DFT results

With DFT (r2SCAN), we obtain for α-tin(II) sulfide (uniaxial strain ε = +1% along [001]) a lattice constant a of 11.36 Å, a lattice constant b of 3.943 Å, a lattice constant c of 4.596 Å, a density of 4.864 g/cm³, a mean distance to the nearest neighbour of 2.638 Å and a shortest distance from S to its first shell of neighbours of 2.638 Å. In the lab, SnS (orthorhombic layered, Pnma) shows a = 3.98, b = 4.33, c = 11.18 Å (on the paper's own axes). In the lab, unstrained SnS (herzenbergite, Pnma) shows a density of 5.197 g/cm³ (calculated from cell, X-ray).